First-principles data

PBE run on ordered CdS0.5Se0.5 (P3m1, No. 156) finished: volume = 28.0 Å³/atom
LDA run on ordered Cd0.5Zn0.5WO4 (P2, No. 3), +1.5% strain applied along the [010] axis finished: volume = 11.5 Å³/atom
PBEsol run on NaAgGa2S4 (C2/m, No. 12), 1 GPa finished: volume = 17.6 Å³/atom
r2SCAN+rVV10 run on W (Fm-3m, No. 225) finished: volume = 16.0 Å³/atom; vs expt.: W (Im-3m): volume = 15.85 Å³/atom (diffraction)
rVV10 run on AlP2N3 (Fmm2, No. 42) finished: volume = 11.8 Å³/atom
SCAN run on CaB2PtO6 (R-3, No. 148), (10-10) in-plane biaxial strain of +1.5% finished: volume = 10.8 Å³/atom
PW91 run on ordered Mg0.5Cd0.25Zn0.25O (P4mm, No. 99), +1.6% strain applied along the [110] axis finished: volume = 11.1 Å³/atom
r2SCAN+rVV10 run on Mg2BiBr (R3m) finished: volume = 33.0 Å³/atom
revPBE run on GaTaC2 (P3m1, No. 156) finished: volume = 14.2 Å³/atom
PBEsol run on MgCuAl4O8 (F-43m, No. 216) finished: volume = 9.5 Å³/atom
vdW-DF2 run on alpha-PbO (P4/nmm) finished: volume = 24.2 Å³/atom; vs expt.: volume = 19.84 Å³/atom (diffraction)
PET-OMat-S (machine-learned potential) run on ordered Sc0.5In0.5Co3N (P4/mmm, No. 123) finished: volume = 11.4 Å³/atom
PBEsol run on AsAlNSb (P3m1) finished: volume = 20.3 Å³/atom
PBEsol run on Y2TaNbO8 (C2), +2.4% uniaxial strain along [100] finished: volume = 12.2 Å³/atom
MACE-MPA-0 (machine-learned potential) run on Co4HfTiGe4 (Cmmm) finished: volume = 14.4 Å³/atom
CHGNet 0.3.0 (machine-learned potential) run on Mn2NiO3 (P-3m1), -1.6% uniaxial strain along [0001] finished: volume = 10.7 Å³/atom